LiO2 (C2/m, #12) by r2SCAN+rVV10 -> V/N 10.8 Å3/atom; vs experiment: LiO2 (Fm-3m): volume 8.59 Å³/atom (diffraction)
KCl3 (P4/mmm) by r2SCAN+rVV10 -> V/N 30.8 Å3/atom
Cs2TiO3 (Cmce, #64) by r2SCAN+rVV10 -> V/N 22.0 Å3/atom
La2CuFeO6 (Fm-3m) by r2SCAN+U -> site magnetic moment (max.) 3.69 μ_B, magnetic polarization J 0.30 T, energy change from FM to the most stable non-FM ordering 153 meV per magnetic atom
ZnB2Se4 (I-4, #82) by r2SCAN+rVV10 -> net magnetic moment μ 0.00 μ_B/atom
Ru3B5 (P-6m2, #187) by DFT (r2SCAN) -> heat of formation -0.33 eV per atom
BaNdInO4 (Cmcm, #63) by DFT (r2SCAN) -> compression modulus 122 GPa
ZrGa3SiTe (P4/nmm, #129) by DFT (r2SCAN) -> net magnetic moment μ 0.00 μ_B/atom
CaMg4Pb2Ge (P4/mmm) by DFT-PBEsol -> V/N 25.5 Å3/atom
ordered BSe0.25S0.75 (P3m1, #156) by DFT (r2SCAN) -> heat of formation -0.39 eV per atom
Hf4N3 (R-3m, #166) by DFT (r2SCAN) -> density 13.55 g/cm^3, energy relative to competing phases 7 meV/atom, atomization energy per atom 7.38 eV per atom, total density of states (TDOS) at EF 0.29 per eV per atom
ordered CaHf0.5Ti0.5O3 (R3, #146) by DFT (r2SCAN) -> density 5.50 g/cm^3, energy relative to competing phases 29 meV/atom, atomization energy per atom 6.75 eV per atom
ordered InGe0.5Si0.5O3 (P-31c, #163) by hybrid DFT (HSE06) -> heat of formation -1.92 eV per atom
KOH (P21/c, #14) by HSE06, of the electrons alone, at long wavelengths -> optical anisotropy Δn 0.014, optical index n 1.499; vs experiment: KOH (P21/m): refractive index 1.497 (at 589 nm, greatest principal value)
KNa2NiSn3 (Cmcm) by r2SCAN+rVV10 -> V/N 28.8 Å3/atom
Rb2K2H3(OH) (Fmm2, #42) by rev-vdW-DF2 -> V/N 21.9 Å3/atom
K2PtS2 (Immm) by hybrid DFT (HSE06) -> computed bandgap energy 2.38 eV
ThRhIn5 (P4/mmm, #123) by r2SCAN+rVV10 -> density 9.16 g/cm^3, energy relative to competing phases -20 meV/atom, atomization energy per atom 4.14 eV per atom, total density of states (TDOS) at EF 0.54 per eV per atom
SrLaBr5 (P21/m, #11) by hybrid DFT (HSE06) -> computed bandgap energy 4.08 eV
CuBe2InTe4 (I-4, #82) by DFT (r2SCAN) -> V/N 26.2 Å3/atom
ordered CuGaTe1.5S0.5 (Fmm2, #42) by r2SCAN+rVV10 -> density 5.77 g/cm^3, energy relative to competing phases 38 meV/atom, atomization energy per atom 3.49 eV per atom
K(NH3)2NH2 (C2221, #20) by r2SCAN+D3 -> density 1.39 g/cm^3, energy relative to competing phases -8 meV/atom
Nb2IrPt2Sn3 (Imm2) by DFT (r2SCAN) -> heat of formation -0.39 eV per atom
ScOs2Si2 (I4/mmm, #139) by linear response in PBEsol -> electron-phonon mass enhancement parameter λ 0.43